First-principles data

Mg8SbTe6I (space group Pmn2_1) by r²SCAN+rVV10 -> bulk modulus 35 GPa
V4Mn5Al (space group P4/m) by r²SCAN -> bulk modulus 93 GPa
Ti3GeSi2 (space group Pnma) by r²SCAN -> bulk modulus 149 GPa
Bi4GeS8 (space group F-43m) by r²SCAN -> bulk modulus 38 GPa
B20-type MnGe by r²SCAN -> bulk modulus 78 GPa; vs lab value: bulk modulus 106 GPa (cubic B20, powder, neutron diffraction under pressure)
ordered Ta0.4Nb0.6Re (space group P4/mmm) by r²SCAN -> bulk modulus 287 GPa
Zr3Ti3BBi2 (space group P-62m) by r²SCAN -> bulk modulus 118 GPa
Ti6O2N (space group P-31m) by r²SCAN -> bulk modulus 204 GPa
Ac4SbSi2O8F (space group P2_1/m) by r²SCAN -> bulk modulus 89 GPa
Ga7As3O18 (space group P2/m) by r²SCAN+rVV10 -> bulk modulus 183 GPa
half-Heusler YPdSb (space group F-43m) by r²SCAN -> bulk modulus 96 GPa
Cr5Li4F30 (space group P-1) by r²SCAN+U+rVV10 -> bulk modulus 24 GPa
Al8IrNi8Si2 (space group R-3m) by PBEsol -> bulk modulus 174 GPa
Bi4Ca12K3Se3I3Br6 (space group Pm-3n) by r²SCAN -> bulk modulus 29 GPa
Au7Hf2Y (space group P4/mmm) by r²SCAN -> bulk modulus 146 GPa
Bi3O4F (space group I23) by PBEsol -> bulk modulus 41 GPa
CsUV3O11 (space group P-1) by r²SCAN -> bulk modulus 61 GPa
HfCdPbCaO6 (space group R3) by r²SCAN -> bulk modulus 135 GPa
NiSr2Si2 (space group P2_1/m) by r²SCAN -> bulk modulus 47 GPa
Ga3Fe3Ba (space group P2_1/m) by PBEsol -> bulk modulus 70 GPa
Zn2Ti2N (space group P-3m1) by r²SCAN -> bulk modulus 136 GPa
Mn6Co13 (space group R-3) by r²SCAN -> bulk modulus 182 GPa
MoY7Si8O28 (space group P1) by r²SCAN -> bulk modulus 118 GPa
Au5Ta6C4 (space group P6_3/mmc) by r²SCAN -> bulk modulus 216 GPa
Os2WNb5 (space group R-3m) by r²SCAN -> bulk modulus 249 GPa
GeS (space group Pnma) by r²SCAN+rVV10 -> bulk modulus 30 GPa; vs lab value: GeS (alpha-SnS type, Pnma): bulk modulus 40.7 GPa
PbIrHo (space group P-62m) by r²SCAN -> bulk modulus 121 GPa
PbZr5ThBa (space group Cmcm) by PBEsol -> bulk modulus 49 GPa
NiN2O6 (space group Pa-3) by r²SCAN+U+rVV10 -> bulk modulus 59 GPa
GaZnLa3S7 (space group P6_3) by r²SCAN+rVV10 -> bulk modulus 63 GPa
W3TaTi22Sc7N33 (space group Cm) by r²SCAN -> bulk modulus 277 GPa
NiAu3Al8 (space group Pm-3m) by r²SCAN -> bulk modulus 119 GPa